DFT results

| crystal | space group | method | volume [Å^3/atom] | measured |
|---|---|---|---|---|
| CdInPS | Pmm2 | r2SCAN meta-GGA | 25.7 | - |
| Li6C3Br2 | P21/c | HSE06 hybrid DFT | 14.1 | - |
| vacancy-ordered double perovskite cesium tellurium bromide | Fm-3m | r²SCAN+rVV10 | 35.6 | volume 35.85 Å³/atom (diffraction) |
| Cs2Li2HfO4 | P42/mcm | HSE06 hybrid DFT | 19.3 | - |